Simulation summary

DFT-PBE gives FePtPd [P3m1] (remark: not the ground state) a calculated band gap of 0.0 eV. DFT-PBEsol predicts that L12 TiAl$_3$ has an energy of formation of -0.4 eV per atom. In the lab, TiAl3 (I4/mmm) shows a formation enthalpy of -146.44 kJ/mol (298 K). PET-OMat-S (machine-learned potential) predicts that PtCu [Pmmn] has a volume of 14 Å³ per atom. DFT-PBEsol gives Tl$_8$SeS$_4$Te$_3$ [Cmm2] a density of 8.226 g/cm³, a mean distance to the nearest neighbour of 2.823 Å, a lattice constant a of 6.970 Å, a lattice constant b of 11.45 Å, a lattice constant c of 11.26 Å and a mean distance from the Tl site to its first shell of neighbours of 3.403 Å. PBE+D3(BJ) predicts that W$_2$MoReS$_8$ [P$\bar{6}$m2] (+1% biaxial strain in the (0001) plane) has a strain normal to the (0001) plane of -0.463 %. PET-OMat-S (machine-learned potential) gives cubic SrTiO3 [Pm-3m] (-1% uniaxial strain along [001]) (remark: without LO-TO splitting) a top optical phonon of 525 cm⁻¹. When unstrained SrTiO3 (cubic perovskite, Pm-3m) is measured, the highest zone-centre phonon is 544 cm⁻¹ (single crystal, 300 K, infrared ellipsometry). MACE-MPA-0 (machine-learned potential) predicts that TiGeSi [C2/c] (+1% uniaxial strain along [001]) has a volume of 15 Å³ per atom. revPBE+D3(BJ) gives GaAs a volume of 23 Å³ per atom. In experiments on GaAs (F-43m), the volume is 22.59 Å³/atom (diffraction).